Calculated properties

According to SevenNet-l3i5 (machine-learned potential), Cl substituting for Se (site 1 of 3) in Mg4SSe3 (space group R3m) (1 in 12) has a substitutional energy of -0.35 eV.
At the SevenNet-0 (machine-learned potential) level, the (11-20) surface of HfTaCN (space group R3m) (4.7 Å film) shows a surface energy of 2.34 J/m^2.
At the DFT-PBE level, monoclinic PbGeSi₆C₆Sn₂ (space group Pm, No. 6) shows an atomic volume of 16.1 Å3/atom.
At the DFT-PBE level, orthorhombic Ru₂Pt (space group Immm, No. 71) shows a density of states N(E) averaged over approximately EF ± 0.4 eV of 0.946 states/eV per atom.
According to revPBE, RuCoIr2Si8 (space group Cmmm) has a density of states N(E) averaged over approximately EF ± 0.4 eV of 0.424 states/eV per atom.
According to DFT-PBEsol, rhombohedral Sb₂MnFeO₆ (space group R3, No. 146) (remark: not the ground state) has a largest atomic spin magnetic moment of 3.475 μ_B.
At the DFT (r2SCAN) level, trigonal YScInN₃ (space group P3m1, No. 156) shows a calculated Eg^dir of 2.397 eV.
At the PET-MAD-S 1.6 (machine-learned potential) level, the neutral Hf vacancy (V_Hf) in rhombohedral HfTi₄N₅ (space group R-3m, No. 166) (40 atoms per supercell, pure elements as reference) shows a ΔEf of 2.12 eV.
At the r2SCAN+D4 level, trigonal MgHg₂S₂Se (space group P3m1, No. 156) shows a calculated band gap of 0.25 eV.
According to DFT (LDA), the (010) surface plane of monoclinic InGaSb₂ (space group Cm, No. 8) (thickness t = 8.6 Å) has a density of states N(E) averaged over approximately EF ± 0.2 eV of 0.337 states/eV per atom.
According to DFT-PBE, the (101) surface of CuO (space group P42/mmc) (10.3 Å film) has a surface energy of 0.60 J/m^2.
At the DFT (LDA) level, the (010) surface plane of orthorhombic SnSiO₄ (space group P2₁2₁2, No. 18) (thickness t = 7.4 Å) (remark: doubtful: it includes the strain energy of another functional's geometry) shows a surface energy of 1.39 J/m^2.
According to DFT (LDA), TaNbC2 (space group P4/mmm) has an E_f of -0.68 eV per atom.
At the DFT-PBEsol level, monoclinic titanium orthosilicate (space group C2, No. 5) shows an average nearest-neighbor distance around Ti (CN = 4) of 1.801 Å.
At the EAM (force field) level, tetragonal TiAgAl₂ (space group P4/mmm, No. 123) (remark: doubtful: it relaxed to a cell whose proportions differ from the given one's by over 8%) shows a C44 of 26.18 GPa, a Voigt-Reuss-Hill Poisson ratio ν_VRH of 0.365, a longitudinal wave speed cL in a polycrystal of 4.542 km/s, a polycrystalline transverse sound velocity of 2.091 km/s and a θD from the mean sound velocity of 271.3 K.
At the PBE+D3(BJ) level, a neutral Se-on-Mo antisite in NbMoSe2S2 (space group P3m1) (24-atom cell) shows an average nearest-neighbor outward relaxation at the defect site of 0.109 Å and a maximum host-atom displacement Δr_max of 0.215 Å.
According to PBE+D3(BJ), rhombohedral Ge₂RhVTe₆ (space group R3, No. 146) has an E_f of -0.18 eV per atom.
As measured, In0.75Ga0.25P (P63mc) has a band gap of 1.6 eV (nanostructure, 10 K, photoluminescence assigned to band-to-band emission). According to DFT-PBEsol, the neutral In vacancy (V_In) (site 1 of 3) in monoclinic In₃GaP₄ (space group Cm, No. 8) (32 atoms per supercell) (remark: doubtful: the moment doesn't fit the electron count, so bands are partly filled on this k-mesh) has a calculated largest energy gap near the Fermi level of 0.433 eV and a calculated energy separation between the highest filled and lowest empty states of 0.000 eV.
According to rev-vdW-DF2, TaZrSe4 (space group C2/c) has a density of states N(E) averaged over approximately EF ± 0.4 eV of 0.421 states/eV per atom.
At the PBE+D3 level, a freestanding sheet of monoclinic Sn₂S₃Se (space group Cm, No. 8) (thickness 1 layer) (remark: doubtful) shows a VBM depth below vacuum of 6.21 eV.
As measured, MgCl2 (P-3m1) has a volume of 22.68 Å³/atom (diffraction). According to DFT (r2SCAN), orthorhombic magnesium chloride (space group Pna2₁, No. 33) has an atomic volume of 28.2 Å3/atom.
According to DFT-PBEsol, orthorhombic BaSrZrTiO₆ (space group Pmm2, No. 25) has a CBM effective mass of 0.61 m_e.
At the DFT-PBE level, the (110) surface plane of B2 RuTi (thickness t = 8.7 Å) shows an average nearest-neighbor distance of 2.600 Å, a distance between the top and bottom atomic planes of the slab of 6.524 Å and a separation of the closest pair of atoms of 2.537 Å.
At the DFT-PBE level, MnP-type PdSi (space group Pnma) shows a density of states N(E) averaged over approximately EF ± 0.4 eV of 0.259 states/eV per atom.
At the DFT-PBE level, the (010) surface of TiPdSi2 (space group Pmc21) (4.8 Å film) shows an average nearest-neighbor distance of 2.444 Å, a distance between the top and bottom atomic planes of the slab of 3.966 Å and a separation of the closest pair of atoms of 2.390 Å.
According to DFT (r2SCAN), a neutral B interstitial in MnB2 (space group P6/mmm) (24-atom cell) has a density of states N(E) averaged over approximately EF ± 0.4 eV of 0.247 states/eV per atom, a spin polarisation of the electronic states near the Fermi level of 13.04 %, a net spin magnetic moment per cell of 0.763 μ_B and a largest atomic spin magnetic moment of 2.779 μ_B.
According to DFT-PBE, monoclinic Sc₃AlN₄ (space group C2/m, No. 12) has an atomic volume of 10.8 Å3/atom.
According to DFT-PBE, the (010) surface plane of 2-manganese tetraphosphide (thickness t = 21.7 Å) (remark: doubtful) has a work function φ of 5.13 eV.
In the lab, Pt (Fm-3m) shows a mean surface energy of 2.28 J/m² (at the melting point). At the EAM (force field) level, the (110) surface plane of platinum (thickness t = 6.9 Å) shows a surface energy of 1.76 J/m^2.
According to DFT-PBEsol, the (010) surface plane of monoclinic Ge₂STe (space group Cm, No. 8) (thickness t = 9.9 Å) has a CBM depth below vacuum of 4.17 eV.
At the HSE06@PBE level, a neutral Si vacancy in GeSiO4 (space group Pc) (24-atom cell) (remark: doubtful) shows a calculated largest energy gap near the Fermi level of 2.606 eV.
At the DFT-PBEsol level, the (100) surface of Fe2AlB2 (space group Cmmm) (8.7 Å film) shows a surface energy of 3.27 J/m^2.